Computed values

Task: estimate the BLYP result for AgSbS3 (Cmcm) (remark: doubtful: it includes the strain energy of another functional's geometry).
Answer: formation energy 0.0 eV per atom

Q: What does HSE06+D3 give for BS (P-3m1) (on the lattice of BSe)?
A: The calculated band gap is 2.8 eV.
When unstrained BS (rhombohedral layered r-BS, R-3m) is measured, the band gap is 3.1 eV (powder, 300 K, UV-visible absorption spectroscopy).

Q: What does PBEsol give for ordered Si0.5Ge0.5 (R-3m) (+0.75% biaxial strain in the (0001) plane)?
A: The energy relative to the unstrained cell is 1.431 meV/atom and the mean in-plane stress, positive in tension is 1.419 GPa.

Task: estimate the PET-OMat-S (machine-learned potential) result for ScLaMg6 (P4/mmm).
Answer: formation energy -0.1 eV per atom

Task: estimate the PBEsol result for TlKRb2Br4 (P2/m).
Answer: volume 38 Å³ per atom

Q: What does B3LYP give for Zn3Cd3S2Se4 (P3m1)?
A: The calculated band gap is 1.9 eV.

Task: estimate the LAK result for BiRbFr2H2F4 (I4/mmm) (remark: doubtful: it includes the strain energy of another functional's geometry).
Answer: formation energy -1.9 eV per atom

Task: estimate the r²SCAN+rVV10 result for FeSi (P6/mmm).
Answer: calculated band gap 0.0 eV
Experimentally, FeSi (cubic) has a band gap of 0.06 eV (approximate, at or below 100 K; gap disappears on warming).